CsCa2TaO5 (space group Immm) | r²SCAN+D3(BJ)-ATM | mean atomic volume 14.9 Å³/atom
Zr3AgZn2 (space group P4mm) | DFT (PBEsol) | mean atomic volume 18.5 Å³/atom
MnPt2 (space group Immm) | DFT (PBEsol) (remark: not the ground state) | mean atomic volume 14.3 Å³/atom
ScRuNiIn (space group F-43m) | BLYP (remark: without LO-TO splitting) | highest-frequency Γ mode without LO–TO splitting 204 1/cm
Al5PAsSb3 (space group Imm2) | PBE0 | theoretical bandgap 2.32 eV
CuCrO2 (space group Cmcm), 6 GPa | r2SCAN meta-GGA | highest Gamma-point phonon wavenumber of the calculated cell 771.4 1/cm | largest atomic spin magnetic moment 2.519 μ_B; vs experiment: CuCrO2 (R-3m) at ambient pressure: ordered moment = 2.8 μB (single crystal, for Cr, 5 K, neutron diffraction)
Al2CO (space group I-42d) | HSE06 hybrid DFT | theoretical minimum direct energy gap 3.276 eV
LiTiZnGa (space group Pmmm) | AM05 | formation energy -0.29 eV per atom
MnNi4Ga3 (space group R-3m) | r2SCAN meta-GGA | mean atomic volume 12.0 Å³/atom
Hf2RuCu (space group P4/mmm) | PET-OMat-S (machine-learned potential) | mean atomic volume 17.0 Å³/atom
wurtzite GaN, sheared by +1.5% between the [0001] and [1-100] axes | r2SCAN meta-GGA (remark: without LO-TO splitting) | highest-frequency Γ mode without LO–TO splitting 696 1/cm; vs experiment: unstrained GaN (P63mc): highest zone-centre phonon = 692 cm⁻¹ (300 K, inelastic x-ray scattering)
Ba2SrLa3Ca6 (space group I4mm), -1.5% isotropic strain within the (110) plane | r2SCAN meta-GGA | lowest optical-branch frequency at the BZ center (negative for an imaginary mode) 42.44 1/cm
Hf4Si3Ge (space group Pmm2) | DFT (PBEsol) (remark: without LO-TO splitting) | highest-frequency Γ mode without LO–TO splitting 361 1/cm
CaAuAgIn (space group F-43m) | r²SCAN+SOC | mean atomic volume 21.1 Å³/atom
Ba2CrNbS6 (space group Fm-3m) | MS1 (remark: not the ground state) | net magnetic moment μ 0.30 Bohr magnetons per atom
Ag2CdSnS4 (space group Pm) | HSE06 hybrid DFT | mean atomic volume 25.4 Å³/atom